With MACE-MPA-0 (machine-learned potential), we obtain for InS in Fm-3m an atomic volume of 22.6 Å3/atom. As measured, InS (Pnnm) has a volume of 23.29 Å³/atom (diffraction).

With PBE, we obtain for cubic Co3O4 (-1.5% biaxial strain in the (001) plane) an atomic volume of 9.3 Å3/atom. Experiment gives unstrained Co3O4 (Fd-3m) a volume of 9.43 Å³/atom (296 K, diffraction).

Calculations on C3Hf2Pb3Sn2 in R3m with AM05 yield an atomic volume of 21.1 Å3/atom.

Calculations on Zr2CN in P4/mmm (+3% uniaxial strain along [001]) with PBEsol yield an atomic volume of 12.5 Å3/atom.

Calculations on berlinite AlO4P (+1% biaxial strain in the (0001) plane) with PET-MAD-S 1.6+D3(BJ) (machine-learned potential) yield an atomic volume of 12.9 Å3/atom. As measured, unstrained AlO4P (P3221) has a volume of 12.88 Å³/atom (298 K, diffraction).

Calculations on wurtzite GaN (-0.5% uniaxial strain along [11-20]) with PBE yield an atomic volume of 11.7 Å3/atom. Experiment gives unstrained GaN (P63mc) a volume of 11.52 Å³/atom (diffraction).

Calculations on TaSi2C3 in P3m1 (-1% biaxial strain in the (0001) plane) with PET-OMat-S (machine-learned potential) yield an atomic volume of 11.6 Å3/atom.

Calculations on MgO2Zn in P-4m2 (at 4 GPa) with rigid-ion Morse (force field) yield an atomic volume of 11.6 Å3/atom.

Calculations on B2 LiMg in Pm-3m with r2SCAN yield an atomic volume of 20.3 Å3/atom.

With PET-OMat-S (machine-learned potential), we obtain for LaLiH2F2 in R3m (at 8 GPa) an atomic volume of 11.0 Å3/atom.

Calculations on Cd5F5LiO3 in R3m (+0.5% biaxial strain in the (0001) plane) with PBEsol yield an atomic volume of 15.0 Å3/atom.

Calculations on HgS4Zn3 in Pm (at 6 GPa) with PBE+D3 yield an atomic volume of 19.8 Å3/atom.

Calculations on GeSi3Ta2Ti2 in Pmm2 with PET-OMat-S (machine-learned potential) yield an atomic volume of 15.9 Å3/atom.

With PBEsol, we obtain for SnTe4Zr in P-4m2 an atomic volume of 30.7 Å3/atom.

With PET-OMat-S (machine-learned potential), we obtain for AsNb in I41md an atomic volume of 17.9 Å3/atom. As measured, it has a volume of 17.39 Å³/atom (diffraction).

Calculations on Ge3PbSe4 in Pm with rev-vdW-DF2 yield an atomic volume of 24.9 Å3/atom.

With LDA, we obtain for B2 CoHf in Pm-3m (remark: doubtful) an atomic volume of 14.6 Å3/atom. In the lab, it shows a volume of 15.84 Å³/atom (diffraction).

With LDA, we obtain for Cd2Mg3O5 in Immm an atomic volume of 10.7 Å3/atom.

With SevenNet-l3i5 (machine-learned potential), we obtain for BiP12Pb in P-1 (remark: doubtful: it relaxed to a cell whose proportions differ from the given one's by over 8%) an atomic volume of 19.3 Å3/atom.

Calculations on Ba2O6PbSn in P4/mmm with r2SCAN yield an atomic volume of 15.0 Å3/atom.

With MACE-MPA-0 (machine-learned potential), we obtain for Zr2InS3 in P-3m1 (at 1 GPa) an atomic volume of 20.8 Å3/atom.

With EAM (force field), we obtain for FeCo7 in P4/mmm (-1% uniaxial strain along [100]) an atomic volume of 11.2 Å3/atom.

With r2SCAN, we obtain for half-Heusler AuLiSb an atomic volume of 21.6 Å3/atom.

Calculations on zinc-blende AlP in F-43m with PBE yield an atomic volume of 20.9 Å3/atom.